Simulation summary

r2SCAN run on Au3 Gd1 O6 (I41/a), (001) face finished: E_surf = 1.39 J/m²
r2SCAN run on iron silicon sulfide (P-42m) finished: mean atomic volume = 20.0 Å3/atom [experimental value: Fe2SiS4 (Pnma): volume 18.54 Å³/atom (diffraction)]
HSE06 run on Li1 S7 Sm3 Sn1 (P63) finished: calculated density = 5.06 g/cc, signed distance to the hull of all other phases (positive above) = -3 meV atom⁻¹
r2SCAN run on B5 Cr2 (P-3m1) finished: calculated density = 4.97 g/cc, signed distance to the hull of all other phases (positive above) = 40 meV atom⁻¹, cohesive energy = 5.70 eV/atom, DOS(EF) = 0.29 per eV per atom
r2SCAN+rVV10 run on Ag1 Cs1 Se1 (P63/mmc), (11-20) face finished: E_surf = 0.41 J/m²
Boltzmann equation in the hybrid HSE06 run on stannite Cu2HgGeS4 (I-42m) finished: coherence (tunnelling) conductivity normalised to total κL at 300 K (HSE06 + BTE) = 5.87 %, κL,max/κL,min (HSE06, 300 K) = 1.6, phonon thermal conductivity κph at 300 K in the direction of poorest heat conduction, calculated with HSE06 = 1.50 W/m·K, mean relative phonon linewidth at 300 K (HSE06) = 3.6 %, average κL at 300 K (HSE06, BTE) = 2.08 W/m·K
r2SCAN run on Ca1 Cu4 P2 (P42/mnm) finished: calculated density = 5.97 g/cc, signed distance to the hull of all other phases (positive above) = -25 meV atom⁻¹, cohesive energy = 4.01 eV/atom, DOS(EF) = 0.16 per eV per atom
r2SCAN run on Bi2 S4 Sn1 (Pnma) finished: shear modulus G = 17 GPa, Young's modulus E = 40 GPa